Calculated properties

A (10-11) slab of Li6TeO6 (space group R-3) (10.0 Å thick) was studied in HSE06@PBE, where its conduction band minimum below the vacuum level equals 1.94 eV.
Within PBEsol, BaCd2P2 (space group P-3m1) is found to have an a-axis lattice constant of 4.376 angstrom and a length of lattice vector c of 7.481 angstrom. Experimentally, BaCd2P2 (P-3m1) has a = 4.402 Å (powder, Guinier X-ray diffraction).